{"formula": "MgInAlTe4", "sg": "I-4", "case": "ε_[100] = -1%, uniaxial", "xc": "PBEsol+D3", "mean atomic volume [A^3/atom]": 31.7}
{"formula": "ZnZr2N", "sg": "R-3m", "xc": "PET-OMat-S (machine-learned potential)", "elastic tensor component C44 [GPa]": 73.67, "ν_VRH": 0.246, "vL (polycrystal) [km/s]": 5.642, "vt (polycrystal) [km/s]": 3.275, "Debye characteristic temperature from elastic data [K]": 427.0}
{"formula": "Ni2CuAl", "sg": "I4/mmm", "case": "(001)-plane biaxial strain: +0.5%", "xc": "PET-OMat-S (machine-learned potential)", "remark": "without LO-TO splitting", "top zone-centre optical mode [cm-1]": 322}
{"formula": "HfScZn2", "sg": "Fm-3m", "case": "on the lattice of HfTiZn2", "xc": "PET-OMAD-S (machine-learned potential)", "remark": "without LO-TO splitting", "top zone-centre optical mode [cm-1]": 264}
{"formula": "La2NiTe", "sg": "R-3m", "xc": "DFT (PBEsol)", "near-Fermi-level density of states (DOS, window half-width ≈ 0.2 eV) [states/eV per atom]": 0.583, "mean Fermi velocity ⟨vF⟩ [10⁵ m/s]": 2.738, "isotropic shear modulus μ (Hill approximation) [GPa]": 17.77, "polycrystalline Young's modulus (Hill) [GPa]": 48.44, "elastic tensor component C11 [GPa]": 81.70, "elastic tensor component C12 [GPa]": 43.12}
{"formula": "CuAu-type CuInSe2", "case": "(001)-plane biaxial strain: +3%", "xc": "DFT (PBEsol)", "remark": "without LO-TO splitting", "top zone-centre optical mode [cm-1]": 194, "experimental value": "unstrained CuInSe2 (I-42d): highest zone-centre phonon = 212 cm⁻¹ (unpolarised far-infrared reflectivity)"}
{"formula": "CdZn3O4", "sg": "P3m1", "xc": "r2SCAN meta-GGA", "density [g/cm³]": 6.042, "nearest-neighbor distance averaged over all atoms [Å]": 1.984, "unit-cell edge length a [Å]": 3.290, "lattice constant c [Å]": 10.92, "average of the 4 shortest interatomic distances from the O site [Å]": 2.030}
{"formula": "Hg5Sn3Se8", "sg": "R-3m", "xc": "PET-OMat-S (machine-learned potential)", "formation enthalpy [eV/atom]": -0.21}
{"formula": "MgBeCu2F8", "sg": "P-1", "xc": "HISS", "calculated electronic band gap [eV]": 6.08}
{"formula": "WCu5", "sg": "R32", "xc": "r2SCAN meta-GGA", "magnetic moment per atom [μB per atom]": 0.18}
{"formula": "Mg2Rh3In", "sg": "Cmmm", "xc": "DFT (PBEsol)", "mean atomic volume [A^3/atom]": 15.2}
{"formula": "Cd4SSeTe2", "sg": "P-42m", "xc": "GLLB-SC", "hole effective mass (harmonic mean over directions) [m0]": 0.229}